When a Bi dopant on a Te site (Bi_Te) in Cd3SSeTe [Cc, no. 9] (1 out of 6) is calculated with r2SCAN (remark: doubtful), the computed largest eigenvalue gap in the neighborhood of the Fermi level is 0.306 eV. Experimentally, CuGaSe2 (I-42d) has a band gap of 1.68 eV (chalcopyrite). When chalcopyrite CuGaSe2 [I-42d, no. 122] is calculated with HSE06, the computed largest eigenvalue gap in the neighborhood of the Fermi level is 1.365 eV and the computed HOMO-LUMO gap is 1.365 eV. As measured, undoped MgSe (zinc blende, F-43m) has a band gap of 4.05 eV (300 K). When a Rh dopant on a Mg site (Rh_Mg) in zincblende MgSe [F-43m, no. 216] (1 out of 27) is calculated with LC-ωPBE (remark: doubtful), the computed largest eigenvalue gap in the neighborhood of the Fermi level is 7.363 eV. When the neutral Ge vacancy (V_Ge) in ZrGe2Si3N8 [Imm2, no. 44] (periodic cell with 28 atoms) is calculated with RS-DDH (remark: doubtful: the moment doesn't fit the electron count, so bands are partly filled on this k-mesh), the computed largest eigenvalue gap in the neighborhood of the Fermi level is 1.389 eV, the computed HOMO-LUMO gap is 0.000 eV, the net spin magnetisation per cell is 0.750 μ_B and the maximum atom-resolved spin moment is 0.541 μ_B. Experiment gives undoped Pb3O4 (red lead, P42/mbc) a band gap of 2.14 eV. When Cr substituting for Pb (6-fold site) in Pb3O4 [P42/mbc] (1 in 12) is calculated with HSE06 (remark: doubtful), the computed largest eigenvalue gap in the neighborhood of the Fermi level is 1.456 eV. When an Au dopant on a Hg site (Au_Hg) (site 1 of 2) in AgHgSBr [Pmma, no. 51] (doped with 25% gold) is calculated with revTPSS, the computed largest eigenvalue gap in the neighborhood of the Fermi level is 1.294 eV and the computed HOMO-LUMO gap is 0.000 eV. When undoped Ba3Y4O9 (R3) is measured, the band gap is 5.59 eV (powder, diffuse reflectance). When La substituting for Ba (site 3 of 3) in Ba3Y4O9 [R3] (11.1% La) is calculated with PBEsol, the computed largest eigenvalue gap in the neighborhood of the Fermi level is 3.080 eV and the computed HOMO-LUMO gap is 0.162 eV. When a Ga dopant on an Al site (Ga_Al) (site 2 of 2) in Sc3InAl2N6 [Pm, no. 6] (1 out of 8) is calculated with HSE06, the computed largest eigenvalue gap in the neighborhood of the Fermi level is 2.366 eV and the computed HOMO-LUMO gap is 2.366 eV. When Sc5AlN6 [Cmmm, no. 65] is calculated with vdW-DF2, the computed largest eigenvalue gap in the neighborhood of the Fermi level is 0.288 eV and the computed HOMO-LUMO gap is 0.288 eV. We ran r²SCAN+D3(BJ)-ATM on a Cl dopant on a Se site (Cl_Se) in a sheet of Mg2SeI2 (1 out of 9) and found that its computed largest eigenvalue gap in the neighborhood of the Fermi level is 3.276 eV and its computed HOMO-LUMO gap is 0.000 eV. When ordered Sc0.4In0.4Ga0.2N [Immm, no. 71] is calculated with HSE06, the computed largest eigenvalue gap in the neighborhood of the Fermi level is 1.994 eV and the computed HOMO-LUMO gap is 1.994 eV. When ferroelectric α-K2ZnBr4 [P2_1, no. 4] is calculated with HSE06, the computed largest eigenvalue gap in the neighborhood of the Fermi level is 5.054 eV and the computed HOMO-LUMO gap is 5.054 eV. We ran PBEsol on a Bi dopant on a Zn site (Bi_Zn) (site 1 of 2) in ordered Mg0.25Cd0.25Zn0.5Se [P3m1, no. 156] (1 out of 8) (remark: doubtful: the moment doesn't fit the electron count, so bands are partly filled on this k-mesh) and found that its computed largest eigenvalue gap in the neighborhood of the Fermi level is 0.628 eV and its computed HOMO-LUMO gap is 0.000 eV. When a Na dopant on a Pb site (Na_Pb) (site 1 of 2) in Pb3SnSe4 [Cmmm, no. 65] (1 out of 12) is calculated with optB88-vdW, the computed largest eigenvalue gap in the neighborhood of the Fermi level is 0.207 eV and the computed HOMO-LUMO gap is 0.000 eV. When a neutral Sc-on-Ga antisite (Sc_Ga) in Sc3GaAl2N6 [P-3m1, no. 164] (periodic cell with 48 atoms) is calculated with DD-r²SCANH, the computed largest eigenvalue gap in the neighborhood of the Fermi level is 2.035 eV and the computed HOMO-LUMO gap is 2.035 eV. We ran HSE06 on ordered Ga0.2Al0.8N [I4/m, no. 87] and found that its computed largest eigenvalue gap in the neighborhood of the Fermi level is 4.825 eV and its computed HOMO-LUMO gap is 4.825 eV. Experimentally, Ba2In2O5 (Ima2) has an optical gap of 2.94 eV (at an unstated temperature, by diffuse reflectance spectroscopy, on a polycrystal). When Ba2In2O5 [C2/c] is calculated with DD-RSH-CAM, the computed largest eigenvalue gap in the neighborhood of the Fermi level is 3.060 eV and the computed HOMO-LUMO gap is 3.060 eV. We ran r2SCAN on BaZrSiO5 [C2/c] and found that its computed largest eigenvalue gap in the neighborhood of the Fermi level is 4.550 eV and its computed HOMO-LUMO gap is 4.550 eV. We ran HSE06 on InGa2BP4 [R3m, no. 160] and found that its computed largest eigenvalue gap in the neighborhood of the Fermi level is 0.880 eV and its computed HOMO-LUMO gap is 0.880 eV. We ran HSE06 on neutral interstitial Ag (Ag_i) in Ag3VS3Se [R3m, no. 160] (periodic cell with 32 atoms) (remark: doubtful) and found that its computed largest eigenvalue gap in the neighborhood of the Fermi level is 1.370 eV. Measurements on GaAlO3 (alloy, R-3c) find a band gap of 6.45 eV (film, XPS energy-loss onset). We ran HISS on GaAlO3 [Cm, no. 8] and found that its computed largest eigenvalue gap in the neighborhood of the Fermi level is 5.926 eV and its computed HOMO-LUMO gap is 5.926 eV. When a neutral Rb vacancy (6-fold site) in Rb4CaBr6 [R-3c] (44-atom cell) is calculated with vdW-DF2, the computed largest eigenvalue gap in the neighborhood of the Fermi level is 3.911 eV and the computed HOMO-LUMO gap is 0.000 eV. Experiment gives Hf3N4 (I-43d) a band gap of 2.05 eV (soft X-ray absorption and emission spectroscopy). We ran HSE06 on Th3P4-type Hf3N4 and found that its computed largest eigenvalue gap in the neighborhood of the Fermi level is 1.944 eV and its computed HOMO-LUMO gap is 1.944 eV. Experiment gives undoped InSe (P-6m2) a band gap of 1.31 eV (4 K, near-band-edge photoluminescence peak). We ran HSE06 on a Fe dopant on a Se site (Fe_Se) (site 1 of 2) in epsilon-InSe [P-6m2, no. 187] (doped with 6.25% iron) and found that its computed largest eigenvalue gap in the neighborhood of the Fermi level is 0.609 eV, its computed HOMO-LUMO gap is 0.000 eV, its net spin magnetisation per cell is 4 μ_B and its maximum atom-resolved spin moment is 3.392 μ_B.